formula & space group & case & theory & result & measured \\
\hline
La2 Mn1 O6 Sc1 & No. 123 & 3 GPa & PBEsol & lattice constant a 3.942 Å; lattice constant c 7.717 Å; density 6.561 g/cm³; mean distance to the nearest neighbour 2.079 Å; mean distance from the Mn site to its 6 nearest neighbours 1.927 Å & - \\
C2 N2 Ti3 V1 & No. 166 & under uniaxial strain of +0.8% in the [0001] direction & PBE & lattice constant a 2.998 Å; lattice constant c 29.66 Å; density 5.322 g/cm³; mean distance to the nearest neighbour 2.115 Å; shortest distance from C to its first shell of neighbours 2.102 Å; longest distance from C to its first shell of neighbours 2.122 Å & - \\
PtNi3Si4 & R3 & -4.5% biaxial strain in the (0001) plane & PBE & lattice constant a 6.265 Å; lattice constant c 8.537 Å; density 8.300 g/cm³; mean distance to the nearest neighbour 2.383 Å; shortest distance from Pt to its first shell of neighbours 2.440 Å; longest distance from Pt to its first shell of neighbours 2.908 Å & - \\
C1 Mo1 Si1 Ti1 & No. 160 & - & r2SCAN & lattice constant a 3.074 Å; lattice constant c 19.14 Å; density 5.850 g/cm³; mean distance to the nearest neighbour 2.245 Å; shortest distance from Ti to its first shell of neighbours 2.098 Å; longest distance from Ti to its first shell of neighbours 2.098 Å & - \\
Hf1 S2 Se2 Zr1 & No. 164 & -2% biaxial strain parallel to (0001) & PBE+D3(BJ) & lattice constant a 3.594 Å; lattice constant c 11.93 Å; density 6.122 g/cm³; mean distance to the nearest neighbour 2.598 Å; shortest distance from S to its first shell of neighbours 2.536 Å; longest distance from S to its first shell of neighbours 2.536 Å & - \\
Sb2 Se1 & No. 129 & - & PBE+D3(BJ) & lattice constant a 3.588 Å; lattice constant c 11.83 Å; density 7.030 g/cm³; mean distance to the nearest neighbour 2.933 Å & - \\
NbN & P63mc & at 9 GPa & PBEsol & lattice constant a 3.098 Å; lattice constant c 5.938 Å; density 7.194 g/cm³; mean distance to the nearest neighbour 1.946 Å; shortest distance from N to its first shell of neighbours 1.946 Å; longest distance from N to its first shell of neighbours 2.060 Å & NbN (hexagonal) at ambient pressure: density 8.43 g/cm³ \\
Bi2 O10 Se3 & No. 15 & - & PBE & lattice constant a 16.17 Å; lattice constant b 7.882 Å; lattice constant c 8.114 Å; density 5.636 g/cm³; mean distance to the nearest neighbour 1.787 Å; β of the conventional cell 111.8 ° & b = 7.438 Å (single crystal, 173 K, single-crystal X-ray diffraction, on the paper's own axes) \\
In1 Li1 O2 & No. 141 & - & PBE & lattice constant a 4.364 Å; lattice constant c 9.498 Å; density 5.646 g/cm³; mean distance to the nearest neighbour 2.189 Å & a = 4.316, c = 9.347 Å (tetragonal, α-LiFeO2 type, X-ray diffraction) \\
BaFe2Si2O8 & P-3c1 & - & PBE+U & lattice constant a 5.451 Å; lattice constant c 16.23 Å & - \\
B2 Mn2 Na2 O7 & No. 9 & - & PBE+U & lattice constant a 5.262 Å; lattice constant b 8.209 Å; lattice constant c 15.07 Å; β of the conventional cell 91.20 ° & - \\
C6 Ta5 W1 & No. 65 & under uniaxial strain of -0.5% in the [001] direction & PBE & lattice constant a 4.458 Å; lattice constant b 13.40 Å; lattice constant c 4.435 Å; density 14.55 g/cm³; mean distance to the nearest neighbour 2.216 Å; shortest distance from W to its first shell of neighbours 2.217 Å & - \\